compound  symmetry  lab value  functional  shear modulus [GPa]  Young's modulus [GPa]
hexagonal Ti20Si5B32  P-62m, #189  -  r2SCAN meta-GGA  201  466
Be2SiC2  P63cm  -  r2SCAN meta-GGA  186  430
KSr2ThCu3Zn  P3m1  -  r2SCAN+rVV10  6  18
Hf6Pd16Si7  Fm-3m  -  r2SCAN meta-GGA  77  205
cubic Os2FeSb (osmium iron antimonide)  Fm-3m, #225  -  r2SCAN meta-GGA  94  251
trigonal Pt2Hf7N6 (platinum hafnium nitride)  P-3m1, #164  -  r2SCAN meta-GGA  112  291
LaBiO2Se  I41/amd  -  r2SCAN meta-GGA  28  76
orthorhombic BaThS3 (barium thorium sulfide)  Pnma, #62  -  r2SCAN meta-GGA  35  89
Ba2InAs2F  P42/mcm  -  r2SCAN+rVV10  20  53
orthorhombic Be2P2O7  Pnma, #62  -  r2SCAN meta-GGA  49  117
orthorhombic Ag2GeO3  P2_12_12_1, #19  -  r2SCAN meta-GGA  17  49
Na2Ca2SiTe  R-3m  -  r2SCAN+rVV10  20  49
tetragonal Li2TiN2 (lithium titanium nitride)  P4_2/nmc, #137  -  r2SCAN meta-GGA  65  163
monoclinic Sm2O3 (samarium oxide)  C2/m, #12  shear modulus 54.8 GPa (polycrystal, room-temperature moduli extrapolated linearly to zero porosity), Young's modulus 145 GPa (polycrystal, room-temperature moduli extrapolated linearly to zero porosity)  r2SCAN meta-GGA  60  158
ZrTe2  P-3m1  -  r2SCAN meta-GGA  29  73
Ba26EuGe12O3  I4/m  -  r2SCAN meta-GGA  15  38
tetragonal NaReN2F  P4/mmm, #123  -  DFT (PBEsol)  87  225
rhombohedral Sc-Cu-Al compound Sc4CuAl7  R-3m, #166  -  r2SCAN meta-GGA  74  177
orthorhombic Li2Mg2Nb5Ir5Zn4Ga2  Imm2, #44  -  r2SCAN meta-GGA  67  180
tetragonal V5ReSi2 (vanadium rhenium silicide)  P-4b2, #117  -  r2SCAN meta-GGA  110  283
trigonal HgZn2Si8P2  P-3m1, #164  -  r2SCAN+rVV10  27  72
monoclinic CoRhGe2 (cobalt rhodium germanide)  P2_1, #4  -  r2SCAN meta-GGA  68  176
SrB2Se4  Cccm  -  r2SCAN meta-GGA  24  61
trigonal Mo2SbAs3Te4  P3m1, #156  -  r2SCAN+rVV10  19  48
trigonal W7Re2B4C7  P3m1, #156  -  r2SCAN meta-GGA  295  707
monoclinic Ti7O9 (titanium oxide)  C2/m, #12  -  r2SCAN+U  92  232
orthorhombic SrAu2SiS4  I222, #23  -  r2SCAN meta-GGA  10  26
orthorhombic AgNb2O6 (silver niobium oxide)  I222, #23  -  r2SCAN meta-GGA  73  189
Ti2W2AlC3  P63/mmc  -  r2SCAN meta-GGA  152  379
orthorhombic Cs2MoO4  -  -  r2SCAN+U+rVV10  11  28
monoclinic BeNi7Se15S  Cm, #8  -  r2SCAN meta-GGA  48  120
rhombohedral Sc2Cr3O12 (scandium chromium oxide)  R-3, #148  -  r2SCAN+rVV10  14  32